In the lab, unstrained VPd3 (I4/mmm) shows a volume of 14.34 Å³/atom (diffraction). HSE06 predicts that VPd3 in Pm-3m (+0.8% biaxial strain in the (111) plane) (remark: not the ground state) has a V/N of 15 Å³ per atom.

PBEsol gives LuNi4Au in F-43m a V/N of 13 Å³ per atom.